Computed values

| Crystal | Space group | Case | Method | Calculated band gap [eV] | expt. |
|---|---|---|---|---|---|
| vacancy-ordered double perovskite rubidium hexabromostannate | - | -1.5% (110) biaxial strain | PBE0@PBE | 2.90 | - |
| magnesium zinc oxide MgZn3O4 | Pm, monoclinic | at 2 gigapascals | DFT-PBE | 1.28 | Mg0.25Zn0.75O (alloy, wurtzite, P63mc): band gap 3.8 eV (film, 300 K, optical absorption) |